Calculated properties

compound  space group  theory  result  measured
CoBe  Pm-3m  DFT-PBE  volume 8.7 Å³ per atom  volume = 8.85 Å³/atom (diffraction)
LiBiOI2  P4/nmm  DFT-r2SCAN  separation ΔE between the top valence band and the next lower band at the hole band edge 0.22 eV; smallest splitting between the lowest and next conduction bands near the conduction band minimum 0.83 eV; minimum energy spacing between the highest and second-highest valence bands near the band edge 0.00 eV  -
Lu3H2O3I  R3m  r2SCAN+D3  volume 14.5 Å³ per atom  -
cubic perovskite thallium cadmium fluoride  -  DFT-r2SCAN  theoretical density 7.24 g/cm³; ΔE vs. competing phases -2 meV per atom  density = 7.309 g/cm³ (perovskite (cubic), 298 K, X-ray)
NbSiAs  P4/nmm  r2SCAN+rVV10  total magnetic moment per atom 0.00 μB/atom  -
LiSbO3  Pnna  evGW0 from r2SCAN  minimum direct band gap (evGW0) 5.42 eV  -
In3I2Cl  Cmcm  r2SCAN+rVV10  hole effective mass in the heaviest direction 1.28 m0; separation ΔE between the top valence band and the next lower band at the hole band edge 0.86 eV; smallest splitting between the lowest and next conduction bands near the conduction band minimum 0.36 eV; minimum energy spacing between the highest and second-highest valence bands near the band edge 0.55 eV; larger of the average electron and hole effective masses 0.32 m0  -
TlBa2NbO6  Fm-3m  DFT-r2SCAN  theoretical density 7.40 g/cm³; ΔE vs. competing phases -25 meV per atom; E_coh 5.56 eV atom⁻¹  -
cesium tungstate  Pnma  DFT-r2SCAN  low-frequency dielectric constant 7.2  -
tellurium dioxide  Pnma  DFT-r2SCAN  high-frequency relative permittivity 5.25  TeO2 (alpha, tetragonal paratellurite, P41212): electronic permittivity = 5.38 (single crystal, along c, 300 K, FT-IR reflectance)
HgAlF4  C2/m  r2SCAN, on the structure from HSE06, of the electrons alone, at long wavelengths  r2SCAN refractive index 1.551; birefringence Δn (r2SCAN) 0.254  -
orthorhombic magnesium silicon nitride  Pna21  G0W0 from r2SCAN  calculated E_g,dir − E_g (G0W0, no excitonic effects) 0.45 eV  -
LiMg4Au5Ge5  I-4  r2SCAN, from the optical spectrum  plasma frequency of the conduction electrons 6.01 eV  -
NBT  R3  DFT-HSE06  high-frequency relative permittivity 5.33; lowest zone-center optical phonon frequency 80 cm^-1; max. Gamma-point phonon frequency (incl. LO/TO splitting) 853 cm^-1  -
HgPbBr4  C2/m  optB86b-vdW  total magnetic moment per atom 0.00 μB/atom  -
AlSnF5  P21  DFT-HSE06  calculated smallest valence-to-conduction band separation at the same k-point 5.55 eV; calculated SOC-corrected band gap 5.44 eV  -